Simulation summary

formula	symmetry	case	theory	remark	result	lab value
zinc metasilicate	C2/m	-2.25% uniaxial strain along [010]	AM05	-	calculated smallest direct gap 2.854 eV	-
Al2InSc3N6	Cm	+1.5% biaxial strain in the (001) plane, other dimensions held	SevenNet-l3i5 (machine-learned potential)	-	energy relative to the unstrained cell 6.925 meV/atom; mean in-plane stress, positive in tension 6.660 GPa	-
ferroelectric orthorhombic hafnium oxide	-	-	PBE	-	longest distance from Hf to its first shell of neighbours 2.278 Å	-
zinc-blende aluminum nitride	-	-	PET-MAD-S 1.6 (machine-learned potential)	-	volume 10.4 Å³/atom	AlN (P63mc): volume = 10.43 Å³/atom (diffraction)
SnGeSi14	P-42m	-	GFN1-xTB (tight binding)	-	volume 22.6 Å³/atom	-
SnTiCaBaO6	I-4	-	MACE-MPA-0+D3(BJ) (machine-learned potential)	-	energy of formation -2.88 eV/atom	-
Ba2CuTeO6	I4/mmm	-	MACE-MPA-0 (machine-learned potential)	doubtful: it relaxed to a cell whose proportions differ from the given one's by over 8%	volume 14.5 Å³/atom	Ba2CuTeO6 (I4/m): volume = 13.50 Å³/atom (diffraction)
pre-perovskite PbTiO3	I4/m	-0.75% biaxial strain in the (001) plane	PET-MAD-S 1.6 (machine-learned potential)	-	volume 14.5 Å³/atom	unstrained PbTiO3 (I4/m): volume = 14.65 Å³/atom (293 K, diffraction)
zirconia	Pbcn	-	r2SCAN	-	density 5.482 g/cm³; mean distance to the nearest neighbour 2.045 Å; lattice constant a 4.994 Å; lattice constant b 5.717 Å; lattice constant c 5.229 Å; mean distance from the Zr site to its 6 nearest neighbours 2.114 Å	ZrO2 (phase not stated): density = 5.76 g/cm³
SnGe	Imm2	-	PBEsol	-	calculated band gap 0.00 eV	-
arsenopyrite (iron arsenic sulfide)	-	+1% biaxial strain in the (100) plane	PET-MAD-S 1.6 (machine-learned potential)	-	energy relative to the unstrained cell 3.359 meV/atom; mean in-plane stress, positive in tension 3.648 GPa	-
TiCoRu3Si10	R3m	on the lattice of TiCoNi3Si10	PBE	-	mean distance to the nearest neighbour 2.337 Å; mean distance from the Ru site to its 8 nearest neighbours 2.392 Å	-
thallium hexafluoroarsenate	R-3	-	GLLB-SC	-	calculated smallest direct gap 6.602 eV	-
Ge2Si	Imma	+2.25% shear strain between [001] and [100]	rev-vdW-DF2	-	energy relative to the unstrained cell 2.225 meV/atom; shear stress 1.401 GPa	-
InLiPt2	P4/mmm	-	PBEsol	-	energy of formation -0.59 eV/atom	-
Cd2SeTe	P-4m2	-	PBEsol	-	calculated band gap 0.42 eV	-
ScLuO3	P-3m1	-	SevenNet-0 (machine-learned potential)	-	energy of formation -3.54 eV/atom	-
Mg3SeTe2	Imm2	+1.5% biaxial strain in the (010) plane	PBEsol	-	calculated band gap 2.03 eV	-
Ni8FeMn7	Fmmm	-	r²SCAN+rVV10	-	density of states within about 0.4 eV of the Fermi level 0.505 states/eV per atom; spin polarisation near the Fermi level -40.85 %; largest spin moment on one atom 3.760 μB	-
Mo4TiZrN6	P-3m1	+0.75% biaxial strain in the (0001) plane	PBEsol	-	strain normal to the (0001) plane -0.388 %	-
Al6Co2Ir	P4/mmm	at 4 GPa	r2SCAN	-	density of states within about 0.2 eV of the Fermi level 0.389 states/eV per atom	-
delta′-Al3Li	Pm-3m	+1.5% uniaxial strain along [111], other dimensions held	PBEsol	-	density of states within about 0.2 eV of the Fermi level 0.319 states/eV per atom; mean Fermi velocity 11.87 10⁵ m/s; energy relative to the unstrained cell 1.197 meV/atom; uniaxial stress, positive in tension 1.696 GPa	-
MoWSe4	P-6m2	+1.6% biaxial strain in the (0001) plane, other dimensions held	GFN1-xTB (tight binding)	-	calculated smallest direct gap 1.131 eV	unstrained MoWSe4 (alloy, P63/mmc): smallest direct gap = 1.56 eV (optical absorption at room temperature)
CrLaGe3	P63/mmc	-	PBE	-	volume 19.2 Å³/atom	volume = 19.20 Å³/atom (295 K, diffraction)
Pd2KO3	R-3m	-1% biaxial strain in the (0001) plane	PBE	-	lattice constant a 6.167 Å; lattice constant c 18.68 Å; density 4.858 g/cm³; mean distance to the nearest neighbour 2.159 Å; shortest distance from K to its first shell of neighbours 2.690 Å; longest distance from K to its first shell of neighbours 2.800 Å	unstrained Pd2KO3 (R-3m): a = 6.073, c = 18.777 Å (293 K, diffraction)
indium monoselenide	F-43m	-	vdW-DF-cx	-	energy of formation -0.25 eV/atom	InSe (R3m): formation enthalpy = -118 kJ/mol (at 298 K)
In5PAs4	I-4	+2% biaxial strain in the (001) plane, other dimensions held	PBEsol	-	mean distance to the nearest neighbour 2.628 Å; shortest distance from As to its first shell of neighbours 2.665 Å; longest distance from As to its first shell of neighbours 2.671 Å	-
SnGa2Cd3O8	Cm	+2% biaxial strain in the (100) plane, other dimensions held	PBE	-	calculated smallest direct gap 0.341 eV	-
SnSrBr4	P4/nmm	-	HSE06@PBE	-	calculated smallest direct gap 3.658 eV	-
face-centered cubic platinum	-	-	PBE	-	volume 15.7 Å³/atom	volume = 15.09 Å³/atom (diffraction)
AlGa3N4	P-43m	+2% biaxial strain in the (001) plane	AM05	-	calculated smallest direct gap 2.133 eV	AlGa3N4 (alloy, P63mc): band gap = 3.95 eV (film, 106 nm, 300 K, spectroscopic ellipsometry)
Cd4SeTe3	Cm	-2.4% biaxial strain in the (100) plane	PBE	-	hole mass (harmonic mean over directions) 0.149 m_e; energy relative to the unstrained cell 9.138 meV/atom; mean in-plane stress, positive in tension -1.746 GPa	-